DFT results

[r²SCAN] Mn3Rh3Si2B in P-62m: calculated band gap = 0.00 eV
[diffusion Monte Carlo on cohesion (with LDA's fixed nodes)] Be6C4Si in No. 115: atomisation energy per atom calculated with diffusion QMC = 5.28 eV atom⁻¹
[r²SCAN+rVV10] AlCuO6Sn2 in No. 7: density = 5.94 g cm⁻³, formation energy with respect to competing phases = 93 meV/atom, cohesive energy = 5.20 eV atom⁻¹, DOS at EF = 0.07 per eV per atom
[r²SCAN+DMFT at 600 K with a fixed double counting] FeRu in R-3m, double counting: fixed, bands: r2scan, kelvin: 600: magnetic-ion PDOS normalized to the total DOS at the poorer DMFT gap edge (0 when the gap is absent or determined by a wide band) = 0.00 %
[r²SCAN+rVV10] Al2Te5Ti in No. 63: cell volume per atom = 33.0 Å3/atom
[r²SCAN] CaHf5Pd in No. 11 (remark: the magnetic order is undecided): net magnetic moment μ = 0.03 μB per atom
[r²SCAN+rVV10] MnTe2Ti in No. 164: net magnetic moment μ = 0.00 μB per atom
[r²SCAN] PtZn2 in P63/mmc, no spin: cell volume per atom = 14.4 Å3/atom
[r²SCAN] CuBS2 in Pna21: net magnetic moment μ = 0.00 μB per atom
[r²SCAN+U] Ca2V3O8 in C2/m (remark: the magnetic order is undecided): maximum atomic magnetic moment μ_max = 0.81 Bohr magnetons, saturation magnetisation μ_0M_s = 0.22 T, energy change from FM to the most stable non-FM ordering = 0.0 meV per magnetic atom
[r²SCAN] BaGa3La5 in No. 62: density = 5.89 g cm⁻³, formation energy with respect to competing phases = 35 meV/atom, cohesive energy = 3.82 eV atom⁻¹, DOS at EF = 0.47 per eV per atom
[r²SCAN+U+rVV10] SnVO2 in P21/c: cell volume per atom = 15.0 Å3/atom
[r²SCAN] Ca3HfO5 in No. 61: formation enthalpy = -3.42 eV atom⁻¹
[r²SCAN+rVV10] NiSe5Te in No. 1 (remark: the magnetic order is undecided): maximum atomic magnetic moment μ_max = 0.60 Bohr magnetons, saturation magnetisation μ_0M_s = 0.01 T, absolute spin polarisation at the Fermi level = 4 %, energy change from FM to the most stable non-FM ordering = 0.0 meV per magnetic atom
[r²SCAN] LaRu in P63/mmc: formation enthalpy = -0.24 eV atom⁻¹
[r²SCAN+rVV10] Mn2S4V in No. 139: calculated band gap = 0.00 eV
[r²SCAN+rVV10] Al2MgS4 in No. 59, NM calculation: calculated direct band gap = 2.50 eV [observed: Al2MgS4 (Pnma): band gap = 4.14 eV (single crystal, 300 K, optical energy gap)]
[r²SCANh] P4Se11TeTi2 in No. 1: net magnetic moment μ = 0.00 μB per atom
[r²SCAN] CuMn2Zn in No. 99, (110) surface plane: work function = 4.48 eV
[HSE06] Zn2SeS in P-42c: calculated direct band gap = 2.85 eV
[r²SCAN] ZrTaN3 in Pnma, (001) surface: E_surf = 1.90 J/m2
[PBEsol] C4TaTc4Zr3 in No. 28, (100) surface plane: E_surf = 2.00 J/m2
[r²SCAN+rVV10] GeO3Sn in No. 148: density = 5.45 g cm⁻³, cohesive energy = 4.94 eV atom⁻¹
[derived from the RPA on formation and cohesion (on r²SCAN's orbitals)] LiO2Sc in No. 62: RPA-calculated energy of formation per atom of oxygen = -6.49 eV
[HSE06] CsCu4F12Rb in No. 119: calculated direct band gap = 0.25 eV
[r²SCAN+rVV10] In2PbTe4 in No. 125: bulk modulus = 30 GPa
[PBEsol+DMFT at 600 K, paramagnetic] BaNbO6RuSr in No. 194: highest DMFT-calculated instantaneous local moment along the quantization axis = 1.28 Bohr magnetons, DMFT long-time local moment along one axis in the paramagnetic state, maximum over sites = 0.04 Bohr magnetons, Eg (DMFT, paramagnetic) = 0.2 eV
[r²SCAN] Al8FeMn2 in No. 63: formation enthalpy = -0.19 eV atom⁻¹
[diffusion Monte Carlo on cohesion (with LDA's fixed nodes)] H2KN in No. 11: atomisation energy per atom calculated with diffusion QMC = 3.06 eV atom⁻¹
[r²SCAN] BiGaO3 in No. 161: formation enthalpy = -1.65 eV atom⁻¹
[r²SCAN+rVV10] BiCoSi2 in No. 11: cell volume per atom = 17.8 Å3/atom
[r²SCAN+rVV10] Sn3GeTe4 in Cm: cell volume per atom = 30.8 Å3/atom